How well do first-principles methods describe C6H4BrNO3 (P21/c)?

Volume. In the lab it is 12.58 Å³/atom (293 K, diffraction). Calculations give 11.7 Å³/atom with rVV10, 11.55 Å³/atom with r2SCAN+rVV10, 11.79 Å³/atom with r2SCAN+D3(BJ) and 12.31 Å³/atom with HSE06+D3.